When Na3SbTe4 in I-43m is calculated with HSE06, the computed smallest direct band-gap energy E_g,dir is 0.41 eV.

When BP in I-43d is calculated with HSE06, the computed smallest direct band-gap energy E_g,dir is 1.07 eV and the density is 3.04 g/cm^3. Measurements on BP (F-43m) find a smallest direct gap of 4.25 eV (film, photo- and electroreflectance). Measurements on BP (zincblende, F-43m) find a density of 2.94 g/cm³.

We ran HSE06 on Cd2RaAs2 in P-3m1 and found that its computed smallest direct band-gap energy E_g,dir is 0.71 eV.

When PbAg2GeSe4 in I222 is calculated with HSE06, the computed smallest direct band-gap energy E_g,dir is 1.03 eV.

When ordered SrSe0.25S0.75 in C2/m is calculated with HSE06, the computed smallest direct band-gap energy E_g,dir is 3.67 eV.

When Sn2CaCl6 in Amm2 is calculated with HSE06, the computed smallest direct band-gap energy E_g,dir is 3.82 eV.

We ran HSE06 on HfScRbO4 in C2/m and found that its computed smallest direct band-gap energy E_g,dir is 6.48 eV, its density is 5.84 g/cm^3 and its energy relative to competing phases is 6 meV atom⁻¹.

We ran HSE06 on Au2Hg3S4 in I-42m and found that its computed smallest direct band-gap energy E_g,dir is 1.21 eV.

When PtAg2Cl6 in P-31m is calculated with HSE06, the computed smallest direct band-gap energy E_g,dir is 2.19 eV.

We ran HSE06 on BiCs4SbCl12 in P4/mmm and found that its computed smallest direct band-gap energy E_g,dir is 1.48 eV.

We ran r2SCAN+U+rVV10 on Mn7Br13 in P1 and found that its computed smallest direct band-gap energy E_g,dir is 1.49 eV.

We ran HSE06 on Hf2SrO4F2 in Pbcn and found that its computed smallest direct band-gap energy E_g,dir is 6.89 eV and its bandgap calculated with spin–orbit coupling (SOC) is 6.86 eV.

When TlF in I-43d is calculated with r2SCAN+rVV10, the computed smallest direct band-gap energy E_g,dir is 2.89 eV.

We ran r2SCAN on Rb2CN2 in C2/m and found that its computed smallest direct band-gap energy E_g,dir is 3.46 eV.

We ran HSE06 on MnSe in P-3m1 and found that its computed smallest direct band-gap energy E_g,dir is 2.75 eV. Experiment gives MnSe (F-43m) a band gap of 3.4 eV (film).

We ran HSE06 on Nb2TiBr6 in P-1 and found that its computed smallest direct band-gap energy E_g,dir is 1.31 eV.

When LiZrPdGa in F-43m is calculated with HSE06, the computed smallest direct band-gap energy E_g,dir is 1.64 eV and the density is 7.31 g/cm^3.

When SnRhTlBr6 in C2 is calculated with HSE06, the computed smallest direct band-gap energy E_g,dir is 2.08 eV.

When post-perovskite RhCaO3 is calculated with r2SCANh, the computed smallest direct band-gap energy E_g,dir is 1.21 eV and the density is 5.76 g/cm^3.

We ran r2SCAN+U+rVV10 on MoCl3 in R32 and found that its computed smallest direct band-gap energy E_g,dir is 3.40 eV.

We ran r2SCAN+rVV10 on BiIrSe2S in Pnma and found that its computed smallest direct band-gap energy E_g,dir is 1.00 eV.

When CdCuBS3 in Cc is calculated with HSEsol, the computed smallest direct band-gap energy E_g,dir is 2.46 eV, the density is 4.65 g/cm^3 and the energy relative to competing phases is 67 meV atom⁻¹.

We ran HSE06+D3 on scheelite-type MoPbO4 and found that its computed smallest direct band-gap energy E_g,dir is 3.93 eV, its density is 6.96 g/cm^3 and its energy relative to competing phases is -97 meV atom⁻¹. When it is measured, the density is 6.92 g/cm³ (scheelite).

We ran HSE06 on BiAuSrBa in F-43m and found that its computed smallest direct band-gap energy E_g,dir is 1.16 eV.